1. HgPF6Br (P1): rVV10 electron effective mass 0.46 m_e
2. GaAl$_3$P$_2$Sb$_2$ (Cm), Si atom occupying a P lattice site ($\mathrm{Si_{P}}$) (next to 2 Al and 2 Ga), 1 in 12: PBEsol (remark: doubtful) substitution energy 1.42 eV
3. Zn$_3$InAlSe$_6$ (R3), neutral Se vacancy ($\mathrm{V_{Se}}$) (next to 1 Al, 1 In and 1 Zn), 33-atom cell: HSE06 mean outward shift of the defect site's first shell of neighbours -0.101 Å, largest shift of a host atom 0.851 Å
4. In$_4$AlN$_3$P$_2$ (R3m), (11$\bar{2}$0)-oriented surface, 5.5 Å film: BEEF-vdW ionization potential 5.07 eV
5. Pt4S4Se3Te (Pm), Sb substituting for S (site 3 of 4), 1 in 8: r²SCAN+D3(BJ) substitution energy 0.35 eV
6. Zr$_3$NbBi (C2/m): PBEsol lowest optical phonon at the zone centre (negative if imaginary) 49.53 cm⁻¹
7. Zr$_4$NiSn (P4/mcc), Pb atom occupying a Sn lattice site ($\mathrm{Pb_{Sn}}$), 1 in 4: MACE-MPA-0 (machine-learned potential) substitution energy 0.95 eV
8. Sr$_2$MgH$_6$ (P$\bar{3}$m1): HSE06 onset of strong absorption (10 per μm) 4.636 eV, reflectance at 589 nm 12.06 %, refractive index at 589 nm 2.064, extinction coefficient at 589 nm 0.000, refractive index at 193 nm 2.361, extinction coefficient at 193 nm 1.553
9. AgAuCl4, neutral Cl vacancy (2-fold site) in a sheet, 36-atom cell: HSE06 (remark: doubtful) electron affinity 5.83 eV
10. Hf$_4$NiAl (P4/mcc), (101)-oriented surface, 4.1 Å film: r2SCAN density of states within about 0.2 eV of the Fermi level 0.852 states/eV per atom
11. KLaTi2O6 (C2/m), neutral O vacancy (4-fold site), 30-atom cell: HSE06 mean outward shift of the defect site's first shell of neighbours 0.047 Å, largest shift of a host atom 0.399 Å
12. Mg$_3$YRhNi$_7$ (Cm): optB88-vdW density of states within about 0.4 eV of the Fermi level 0.920 states/eV per atom
13. CsO4Br (I41/amd): PBEsol volume 20.0 Å³/atom [experiment: volume = 20.42 Å³/atom (diffraction)]
14. SnGe$_3$S$_4$Se$_4$ (P222): r²SCAN+D3(BJ) volume 28.4 Å³/atom
15. CoAu$_8$ (I4/mmm), (100)-oriented surface, 8.7 Å film: EAM (force field) (remark: not the ground state) surface energy 1.18 J/m2
16. CoPt$_4$Ni$_4$ (I4/mmm): rev-vdW-DF2 density of states within about 0.4 eV of the Fermi level 1.453 states/eV per atom, spin polarisation near the Fermi level -49.10 %, largest spin moment on one atom 1.795 μB